* rhombohedral EuOH (R3̄m): optPBE-vdW calculated band gap 0.00 eV
* triclinic AgCuSe₄O₁₀ (P1̄): LDA+U net magnetic moment 0.00 μB per atom
* monoclinic Al₂SiGeP₂ (Cm): r²SCAN (remark: doubtful) static dielectric constant 10.8
* rhombohedral AuPt (R3̄m): PBEsol density 20.45 g/cm³, mean distance to the nearest neighbour 2.808 Å, lattice constant a 2.808 Å, lattice constant c 13.99 Å, mean distance from the Au site to its 12 nearest neighbours 2.824 Å
* tetragonal Al₃PAs₂ (I4̄m2), (110) plane strained biaxially by +1.6%: GFN1-xTB (tight binding) (remark: without LO-TO splitting) highest zone-center phonon frequency 395 cm⁻¹
* orthorhombic ordered AlP₀.₂As₀.₈ (Imm2): HSE06 calculated smallest direct gap 2.113 eV
* SiSTe (P21/c): BEEF-vdW volume 32.9 Å³ per atom
* tetragonal lithium orthothiophosphate (I4̄2m): r2SCAN+D4 (remark: doubtful: it includes the strain energy of another functional's geometry) formation energy -1.12 eV per atom
* CsRbCa2Sb2 (P4mm): LDA calculated smallest direct gap 1.476 eV
* NaLiBe2As2 (P-3m1), on the lattice of NaLiBe2P2: HSE06 calculated smallest direct gap 2.583 eV
* rhombohedral HfGe₄SiN₈ (R3m): r²SCAN formation energy -0.38 eV per atom
* tetragonal Pd₂SrSiP (I4mm): RPA@r2SCAN formation energy -0.81 eV per atom
* rhombohedral Sc₃C₂ (R3̄m), in the Sc₃N₂ lattice: HISS calculated band gap 0.00 eV
* monoclinic V₂GaAlO₈ (C2/m): rVV10 (remark: doubtful: it includes the strain energy of another functional's geometry) formation energy -2.51 eV per atom
* tetragonal LuSi₂TaO₈ (I4̄m2): SG4 volume 10.8 Å³ per atom
* cubic IrNbHfTi (F4̄3m): r2SCAN+SOC volume 16.8 Å³ per atom
* tetragonal Ga₂TiIn (P4/mmm): r²SCAN density of states within about 0.2 eV of the Fermi level 0.576 states/eV per atom, mean Fermi velocity 5.501 10⁵ m/s
* LaGaAl (P63/mmc): HSE06 (remark: without LO-TO splitting) highest zone-center phonon frequency 336 cm⁻¹
* Ta2O5 (Cmmm), +2.4% biaxial strain in the (010) plane: PBEsol volume 14.2 Å³ per atom [observed: unstrained Ta2O5 (Pmmm): volume 12.73 Å³/atom (diffraction)]
* ZrNiSi2 (P4/nmm): r2SCAN+SOC density of states within about 0.2 eV of the Fermi level 0.593 states/eV per atom
* TlGaF4 (P4/mmm): PET-MAD-S 1.6 (machine-learned potential) bulk modulus 63 GPa
* RuRhPt4Al6 (I4/mmm): r²SCAN (remark: without LO-TO splitting) highest zone-center phonon frequency 374 cm⁻¹
* orthorhombic PbGe₅Si₂ (Pmm2): PET-OMat-S (machine-learned potential) shear modulus (Hill average) 36.83 GPa, Young's modulus (Hill average) 90.25 GPa, Poisson's ratio (Hill average) 0.225, longitudinal speed of sound in a polycrystal 4.463 km/s, transverse speed of sound in a polycrystal 2.658 km/s, elastic Debye temperature 299.8 K
* monoclinic PbHfGe₂O₈ (C2/m): PBEsol hole mass (harmonic mean over directions) 1.653 m_e, shear modulus (Hill average) 93.94 GPa, Young's modulus (Hill average) 243.9 GPa, Poisson's ratio (Hill average) 0.298, longitudinal speed of sound in a polycrystal 6.372 km/s
* tetragonal AuRbS₂ (P4/mbm): SevenNet-l3i5 (machine-learned potential) volume 27.4 Å³ per atom
* AlSiO3 (P-31m): r²SCAN static dielectric constant 6.9
* Cu3Au-type Ir₃Ti, pressure: 5 GPa: vdW-DF2 volume 15.3 Å³ per atom [observed: Ir3Ti (Pm-3m) at ambient pressure: volume 14.36 Å³/atom (diffraction)]
* rhombohedral ordered Cs₀.₅K₀.₅Br (R3̄m), pressure: 3 GPa: SG4 static dielectric constant 4.7
* tetragonal NbVC₂ (I4₁/amd), in the TaNbC₂ lattice: HSE06 density of states within about 0.2 eV of the Fermi level 0.455 states/eV per atom
* cubic Mg₃NBi (Pm3̄m), pressure: 5 GPa: HSE06 calculated smallest direct gap 1.620 eV
* ZrNb3C4 (I4/mmm): HSE06 volume 11.4 Å³ per atom
* tetragonal Al₂B₃N₅ (I4̄m2), pressure: 8 GPa: DD-PBE0 calculated smallest direct gap 5.170 eV